Computed values

Experiment gives unstrained Sr2MgWO6 (I4/m) an optical gap of 3.6 eV (onset of absorption, approximate). cubic Sr$_{2}$MgWO$_{6}$ ((001) plane strained biaxially by +3.6%) was studied in HSE06@PBE, where its calculated bandgap energy equals 4.47 eV.
monoclinic InGaPAs (No. 6) ((100) plane strained biaxially by -1.5%) was studied in PBEsol, where its cell volume per atom equals 23.4 Å^3/atom.
Within PBEsol, rhombohedral Zr$_{3}$CN (No. 148) is found to have an E$_{form}$ of -1.15 eV per atom.
Measurements on Rb2ZrCl6 (Fm-3m) find a volume of 29.29 Å³/atom (diffraction). vacancy-ordered double perovskite Rb$_{2}$ZrCl$_{6}$ (No. 225) was studied in LDA, where its cell volume per atom equals 26.0 Å^3/atom.
Within SevenNet-0 (machine-learned potential), cubic Sr$_{2}$InPO$_{6}$ (No. 225) is found to have a Voigt–Reuss–Hill shear modulus of 90.67 GPa, a VRH Young's modulus of 227.8 GPa, a second-order elastic constant C$_{11}$ of 265.6 GPa, a second-order elastic constant C$_{12}$ of 101.1 GPa and a second-order elastic constant C$_{44}$ of 96.75 GPa.
Within PBE+D3(BJ), GaS (Fm-3m) (remark: doubtful) is found to have a relative energy E$_{rel}$ (reference: P63/mmc structure) of 206.9 meV atom⁻¹.
Within PBEsol, trigonal Mg$_{3}$Zn$_{3}$SSe$_{5}$ (No. 156) is found to have an average electron effective mass of 0.16 mₑ.
orthorhombic Gd$_{3}$GaSb$_{3}$ (No. 64) was studied in PBE+U, where its calculated E$_{CBM}$ − E$_{VBM}$ over the mesh k-points only (may exceed the true E$_{g}$, taken as 0 if below 0.1 eV) equals 0.00 eV.
In experiments on HfO2 (monoclinic, P21/c), the formation enthalpy is -1144.7 kJ/mol (298 K). cubic HfO$_{2}$ was studied in PBE, where its E$_{form}$ equals -3.39 eV per atom.
rhombohedral ScIn$_{2}$GaO$_{6}$ (No. 146) was studied in PBE, where its E$_{form}$ equals -2.09 eV per atom.
hexagonal TaMo$_{2}$N$_{3}$ (No. 187) (uniaxial [0001] strain of +2%, laterally clamped) was studied in PBEsol, where its avg. NN distance r$_{NN}$ equals 2.191 Å, its d$_{min}$(N–first shell) equals 2.173 Å and its largest N–ligand distance in the first coordination shell equals 2.228 Å.
orthorhombic SnSi$_{5}$ (No. 38) was studied in PBE, where its cell volume per atom equals 22.6 Å^3/atom.
Within WC, MoTiB2 (I41md, tetragonal) (at the lattice parameters of MoMnB2) is found to have a calculated bandgap energy of 0.00 eV.
Within r2SCAN, hexagonal AgMnO$_{2}$ (No. 194) is found to have a net magnetic moment μ of 1.00 μB/atom.
Within LDA, a freestanding sheet of MoTe$_{2}$ (isotropic in-plane strain of +1.2%) is found to have an ionisation energy of 5.20 eV.
Within PET-MAD-S 1.6+D3(BJ) (machine-learned potential), Al4Se3S (P-6m2) is found to have a softest optical mode frequency at q = 0 (negative if unstable) of 14.92 cm-1.
Within PBE, tetragonal Mn$_{3}$Fe$_{3}$Sn$_{2}$N$_{2}$ (No. 115) is found to have a net magnetic moment μ of 1.10 μB/atom.
Within PBE, a sheet of In2Ga4Se3S3 (+1.5% uniaxial strain along a shortest lattice vector) (remark: doubtful) is found to have an ionisation energy of 5.97 eV.
A freestanding sheet of CdSe was studied in GLLB-SC, where its calculated bandgap energy equals 1.05 eV.
Within PBEsol, α-LiBi (uniaxial [100] strain of +2.4%, laterally clamped) is found to have a density of states within about 0.2 eV of the Fermi energy of 0.332 states/eV per atom and an avg. Fermi velocity v$_{F}$ of 13.30 10⁵ m/s.
Sc2Ge2Te5 (P-3m1) (+1.2% biaxial strain in the (0001) plane) was studied in GLLB-SC, where its calculated bandgap energy equals 1.20 eV.
Experiment gives unstrained TiO2 (rutile, P42/mnm) a highest zone-centre phonon of 826 cm⁻¹ (B2g, highest Raman-active mode). Within PBE, brookite TiO$_{2}$ (No. 61) ((100) plane strained biaxially by -1.5%) (remark: without LO-TO splitting) is found to have a highest Γ-point phonon frequency of 844 cm-1.
Within PBE, trigonal Hg$_{2}$Zn$_{2}$S$_{3}$Se (No. 156) is found to have a cell volume per atom of 24.2 Å^3/atom.
Within PBE, InAlAsSb (Pmm2) (+2.4% biaxial strain in the (001) plane) is found to have a cell volume per atom of 30.1 Å^3/atom.